Calculations on monoclinic V<sub>5</sub>MnB<sub>8</sub> (C2) with GGA-PBEsol yield a volume per atom of 8.2 Å3/atom.

Calculations on Ta4N3 (Fmmm) with PET-OMat-S (machine-learned potential) yield a volume per atom of 12.0 Å3/atom.

With r²SCAN, we obtain for Cu2HgSnS4 (Fmm2) a volume per atom of 21.3 Å3/atom.

With PET-OMat-S (machine-learned potential), we obtain for Sc2CuGa2 (C2/m) a volume per atom of 18.2 Å3/atom.

Calculations on trigonal Ac<sub>2</sub>S<sub>2</sub>Te (P-3m1) with HSE yield a volume per atom of 33.2 Å3/atom.

Calculations on orthorhombic Sc<sub>2</sub>S<sub>2</sub>Se (Immm) with r²SCAN yield a volume per atom of 22.8 Å3/atom.

With HSE, we obtain for tetragonal Cr<sub>2</sub>MoNbC<sub>2</sub> (P4mm) a volume per atom of 11.0 Å3/atom.

Calculations on ScBi2AlO6 (P21/c) with GGA-PBEsol yield a volume per atom of 11.8 Å3/atom.

With r²SCAN, we obtain for CsAlCl4 (Pnma) a volume per atom of 32.8 Å3/atom. Experimentally, CsAlCl4 (Pnma) has a volume of 32.35 Å³/atom (diffraction).

Calculations on Mg2AuGaSe4 (I-42m) with HSE yield a volume per atom of 25.4 Å3/atom.

Calculations on orthorhombic HoSI (Pmmn) with optPBE-vdW yield a volume per atom of 35.0 Å3/atom.

With r²SCAN, we obtain for triclinic ZnCu<sub>2</sub>SiS<sub>2</sub>Se<sub>2</sub> (P1) a volume per atom of 19.4 Å3/atom.

Calculations on Hf2WTiO8 (Imm2) with PET-OMat-S (machine-learned potential) yield a volume per atom of 12.1 Å3/atom.

With PET-OMat-S (machine-learned potential), we obtain for cubic MnCrVSi (F-43m) a volume per atom of 11.9 Å3/atom.

With GGA-PBEsol, we obtain for Ta3Nb3Pd2 (R32) a volume per atom of 16.9 Å3/atom.

With GGA-PBEsol, we obtain for Ti3Ru2Au (P4/mmm) a volume per atom of 15.0 Å3/atom.

Calculations on orthorhombic Pt<sub>3</sub>WRe<sub>2</sub>Hf<sub>6</sub> (Cmmm) with BEEF-vdW yield a volume per atom of 18.1 Å3/atom.

Calculations on orthorhombic V<sub>3</sub>C<sub>2</sub> (Cmcm) with PET-OMat-S (machine-learned potential) yield a volume per atom of 9.8 Å3/atom.

Calculations on tetragonal PtCo<sub>2</sub>RuSi<sub>2</sub> (P4mm) with MACE-MPA-0 (machine-learned potential) yield a volume per atom of 12.1 Å3/atom.

With r²SCAN, we obtain for YbSb2O4Cl (P4/mmm, #123) a volume per atom of 15.2 Å3/atom.

Calculations on Ba3TaNbCrO9 (P3m1) with GGA-PBEsol yield a volume per atom of 13.0 Å3/atom.

Calculations on rock-salt MnS with DFT-LDA yield a volume per atom of 14.2 Å3/atom. In experiments on MnS (Fm-3m), the volume is 17.82 Å³/atom (diffraction).

Calculations on Ni2CuAuTe8 (C2/m) with MACE-MPA-0 (machine-learned potential) yield a volume per atom of 25.1 Å3/atom.

Calculations on monoclinic Sn<sub>3</sub>S<sub>4</sub>Se<sub>2</sub> (C2/m) with r2SCAN+D3(BJ) yield a volume per atom of 24.2 Å3/atom.

With Stillinger-Weber (force field), we obtain for Hg4SeSTe2 (C2, no. 5) a volume per atom of 29.9 Å3/atom.

Calculations on orthorhombic Pt<sub>2</sub>Ni<sub>6</sub>Zr (Immm) with r²SCAN yield a volume per atom of 12.7 Å3/atom.

With GGA-PBEsol, we obtain for monoclinic KCN<sub>5</sub>O<sub>2</sub> (Cc) a volume per atom of 14.0 Å3/atom.

With r²SCAN, we obtain for monoclinic La<sub>4</sub>H<sub>11</sub>F (Cm) a volume per atom of 12.4 Å3/atom.

Calculations on triclinic Mo<sub>2</sub>ZrHfO<sub>10</sub> (P-1) with HSE (remark: doubtful: it relaxed to a cell whose proportions differ from the given one's by over 8%) yield a volume per atom of 17.3 Å3/atom.

Calculations on Mn3Ru2CoAs3 (Amm2) with GGA-PBEsol yield a volume per atom of 13.6 Å3/atom.

With HISS, we obtain for PdPtSi4 (Fdd2) a volume per atom of 15.6 Å3/atom.

Calculations on orthorhombic AlInSr<sub>3</sub>Si<sub>2</sub> (Imm2) with PET-MAD-S 1.6 (machine-learned potential) yield a volume per atom of 28.8 Å3/atom.